Simulation summary

Crystal & Symmetry & System & Method & Remark & Result & measured \\
\hline
Ag$_{2}$TiInO$_{4}$ & C2/m, No. 12 & lattice fixed to that of Ag$_{2}$CrInO$_{4}$ & DFT-HSE06 & - & largest spin moment on one atom 0.751 μB & - \\
LiLa$_{2}$FeO$_{6}$ & R-3, No. 148 & - & PBEsol+SOC & not the ground state & largest spin moment on one atom 2.280 μB; largest orbital moment on one atom, in size 0.001 μB & - \\
CoPt$_{3}$ & Pm-3m, No. 221 & - & DFT-r2SCAN & - & largest spin moment on one atom 2.280 μB & ordered moment = 1.64 μB (L1_2 ordered, for Co, bulk, chemically ordered, polarized neutron scattering) \\
Ba$_{2}$ErPO$_{6}$ & Fm-3m, No. 225 & under uniaxial strain of +1.6% in the [110] direction & OFR2 & - & largest spin moment on one atom 2.860 μB; energy relative to the unstrained cell -64.64 meV/atom; uniaxial stress, positive in tension 3.743 GPa & - \\
NaMnCl3 & R-3 & - & DFT (LDA) & - & largest spin moment on one atom 4.529 μB & - \\
IrClBr$_{3}$ & Cc, No. 9 & - & HSE06+D3(BJ) & - & largest spin moment on one atom 0.507 μB & - \\
Sr$_{2}$MnO$_{2}$Cl$_{2}$ & I4/mmm, No. 139 & - & r²SCAN+rVV10 & - & largest spin moment on one atom 4.208 μB & - \\
La$_{2}$Mn$_{2}$O$_{3}$Te$_{2}$ & I4/mmm, No. 139 & - & LDA+U & - & largest spin moment on one atom 4.448 μB & - \\
Ba4CoCuO6 & C2/m & - & r²SCAN+rVV10 & - & largest spin moment on one atom 1.681 μB & - \\
Mn$_{2}$Ge$_{2}$STe$_{3}$ & R3m, No. 160 & - & DFT-HSE06 & not the ground state & largest spin moment on one atom 4.667 μB & - \\
In$_{2}$MnZnF$_{6}$ & Fm-3m, No. 225 & - & PBEsol+SOC & - & largest spin moment on one atom 4.530 μB; largest orbital moment on one atom, in size 0.000 μB & - \\
NiCN2 & P-6m2 & at 16 GPa & DFT-HSE06 & - & largest spin moment on one atom 1.496 μB & - \\
CaMn$_{2}$NAs & Cmcm, No. 63 & - & WC & - & largest spin moment on one atom 2.284 μB & - \\
Ba$_{2}$LaFeO$_{6}$ & Fm-3m, No. 225 & - & SCAN & not the ground state & largest spin moment on one atom 2.581 μB & - \\
Ba$_{2}$CrSbO$_{6}$ & Fm-3m, No. 225 & biaxially strained by +1.5% in the (111) plane & DFT-r2SCAN & - & largest spin moment on one atom 2.600 μB; energy relative to the unstrained cell 6.396 meV/atom; mean in-plane stress, positive in tension 5.075 GPa & - \\
FeC$_{2}$N$_{2}$S$_{2}$ & P-1, No. 2 & - & rVV10+SOC & - & largest spin moment on one atom 1.762 μB; largest orbital moment on one atom, in size 0.057 μB & FeC2N2S2 (C2/m): ordered moment = 4.95 μB (for Fe, 10 K, neutron powder diffraction) \\
Cs$_{2}$KMoBrF$_{5}$ & I4mm, No. 107 & +3% biaxial strain in (001), no Poisson relaxation & DFT (LDA) & - & largest spin moment on one atom 2.520 μB & - \\
MoSbF$_{6}$ & R-3, No. 148 & - & DFT-HSE06 & doubtful: it relaxed to a cell whose proportions differ from the given one's by over 8% & largest spin moment on one atom 2.021 μB & - \\
Ca2LaRuO6 & P-1 & in the unit cell of Ba2LaRuO6 & DFT-HSE06 & - & largest spin moment on one atom 1.974 μB & - \\
Nd3SrN & Pm-3m & - & HISS & - & largest spin moment on one atom 3.141 μB & - \\
NiIn$_{2}$S$_{4}$ & C2/m, No. 12 & - & DFT (LDA) & - & largest spin moment on one atom 0.893 μB & - \\
Fe$_{2}$As$_{2}$O$_{7}$ & C2/m, No. 12 & lattice fixed to that of Fe$_{2}$P$_{2}$O$_{7}$ & PBEsol+U & - & largest spin moment on one atom 3.796 μB & - \\
Cd2MnI6 & P-31m & - & r²SCAN+SOC & - & largest spin moment on one atom 4.478 μB; largest orbital moment on one atom, in size 0.015 μB & - \\
CuF$_{3}$ & C2/m, No. 12 & - & mTASK & - & largest spin moment on one atom 1.115 μB & - \\
Nd2AuZnSi2 & P-6m2 & at 4 GPa & HSE03 & doubtful: the run may have ended in a false, metastable or unconverged electronic or spin state & largest spin moment on one atom 3.503 μB & - \\
MgV$_{2}$Te$_{4}$ & C2/m, No. 12 & - & r²SCAN+rVV10 & - & largest spin moment on one atom 2.191 μB & - \\
NaRuF6 & R-3 & -0.5% biaxial strain parallel to (0001) & DFT-r2SCAN & - & largest spin moment on one atom 1.841 μB; energy relative to the unstrained cell 0.028 meV/atom; mean in-plane stress, positive in tension -0.059 GPa & - \\
PbSc$_{2}$RuO$_{6}$ & R3, No. 146 & biaxially strained by +1% in the (0001) plane & DFT-HSE06 & - & largest spin moment on one atom 1.341 μB; energy relative to the unstrained cell 2.173 meV/atom; mean in-plane stress, positive in tension 2.741 GPa & - \\
cubic MnZrF$_{6}$ & - & +1% biaxial strain in (001), no Poisson relaxation & DFT-HSE06 & - & largest spin moment on one atom 4.490 μB; energy relative to the unstrained cell 2.020 meV/atom; mean in-plane stress, positive in tension 1.775 GPa & - \\
CoCu$_{2}$SiSe$_{4}$ & I-42m, No. 121 & - & DFT-r2SCAN & not the ground state & largest spin moment on one atom 2.366 μB & - \\
HfV$_{2}$S$_{2}$Se$_{4}$ & P3m1, No. 156 & - & HISS & - & largest spin moment on one atom 1.739 μB & - \\
MoN$_{2}$F$_{4}$ & P-1, No. 2 & under 4 GPa & optB88-vdW & - & largest spin moment on one atom 1.763 μB & - \\